Computed values

With PBE0, we obtain for LiOH (#129) an E_form of -1.6 eV/atom. As measured, it has a formation enthalpy of -485 kJ/mol (298 K).
With vdW-DF3-opt2, we obtain for orthorhombic PtGe an E_form of -0.5 eV/atom. In experiments on it, the formation enthalpy is -90.79 kJ/mol (direct synthesis calorimetry).
With r2SCAN+D3, we obtain for L21 Ni2TaAl an E_form of -0.5 eV/atom.
Calculations on rock-salt YS (#225) with r2SCANh yield an E_form of -2.3 eV/atom.
Calculations on PbB4O7 (#31) with HSE06 yield an E_form of -2.3 eV/atom. Experimentally, it has a formation enthalpy of -2858 kJ/mol (298 K).
Calculations on Eu3S4 (#220) with PBE+D3 yield an E_form of -2.1 eV/atom.
With rev-vdW-DF2, we obtain for rock-salt MgS (#225) an E_form of -1.6 eV/atom. Experimentally, it has a formation enthalpy of -346 kJ/mol (298.15 K).
With HSE06, we obtain for TbB4 (#127) an E_form of -0.6 eV/atom.
Calculations on orthorhombic CuFe2S3 with B3LYP yield an E_form of -0.7 eV/atom.
With rev-vdW-DF2, we obtain for spinel ZnCo2O4 an E_form of -1.4 eV/atom.
Calculations on Fe2As (#129) with PBE+D3 yield an E_form of -0.1 eV/atom.
Calculations on green phase BaHo2CuO5 with r2SCAN0 yield an E_form of -3.1 eV/atom.
With optB88-vdW, we obtain for A15 V3Ge an E_form of -0.3 eV/atom. In experiments on it, the formation enthalpy is -141.2 kJ/mol (cubic, 298 K).
Calculations on NdTe2 (P4/nmm) with RPBE yield an E_form of -1.2 eV/atom.
With PBEsol, we obtain for CaF2 (#225) an E_form of -4.0 eV/atom. In experiments on CaF2 (Fm-3m), the formation enthalpy is -1219.6 kJ/mol.
Calculations on L12 Zr3Al with OFR2 yield an E_form of -0.3 eV/atom.
With RPBE, we obtain for Tl2BiP2S7 (#15) (remark: it relaxed far from the starting structure) an E_form of -0.4 eV/atom.
With PBE+D3, we obtain for δ-Y2S3 an E_form of -2.2 eV/atom. In the lab, it shows a formation enthalpy of -1180 kJ/mol (298 K).
With r2SCAN+rVV10, we obtain for thenardite (Na2SO4) (Fddd) an E_form of -2.0 eV/atom. As measured, it has a formation enthalpy of -1387 kJ/mol, or -2.054 eV/atom (thenardite).
With SCAN, we obtain for CsYZnSe3 (#63) an E_form of -1.6 eV/atom.
With revPBE+D3, we obtain for Sm2O3 (#12) an E_form of -3.4 eV/atom. In experiments on Sm2O3 (C2/m), the formation enthalpy is -1815.4 kJ/mol (B-type monoclinic).
With revPBE+D3, we obtain for xenotime TbPO4 an E_form of -3.0 eV/atom. Experimentally, it has a formation enthalpy of -1969 kJ/mol (powder, 298.15 K, oxide-melt solution calorimetry).
With HSE06, we obtain for paraelectric SbSI an E_form of -0.3 eV/atom. As measured, SbSI (phase not stated) has a formation enthalpy of -25.4 kcal/mol, or -0.367 eV/atom (vapour pressure measurement).
With PBEsol, we obtain for rock-salt ScN an E_form of -2.1 eV/atom. In the lab, it shows a formation enthalpy of -297.9 kJ/mol (NaCl type, 298 K).
Calculations on β-NiS with PBE yield an E_form of -0.4 eV/atom. In experiments on NiS (R3m), the formation enthalpy is -84.89 kJ/mol, or -0.43993 eV/atom (millerite, 298.15 K).
Calculations on BiVO2(SeO3)2 (#14) with LAK yield an E_form of -1.5 eV/atom.
With HSE06, we obtain for CeCu2Si2 (#139) an E_form of -0.7 eV/atom.
With r2SCAN, we obtain for ilmenite FeTiO3 (#148) an E_form of -2.5 eV/atom. As measured, it has a formation enthalpy of -1231.3 kJ/mol (ilmenite, 298 K).
With SCAN, we obtain for B2 ZrIr an E_form of -1.0 eV/atom.
With vdW-DF-cx, we obtain for spinel FeCr2S4 an E_form of -0.7 eV/atom. In experiments on FeCr2S4 (Fd-3m), the formation enthalpy is -0.723 eV per atom (at 298 K, by galvanic cell measurements).
With rVV10, we obtain for stannite Cu2CdSnSe4 (I-42m) an E_form of -0.3 eV/atom.
Calculations on cubic CsPbCl3 (Pm-3m) with revPBE+D3 yield an E_form of -1.7 eV/atom.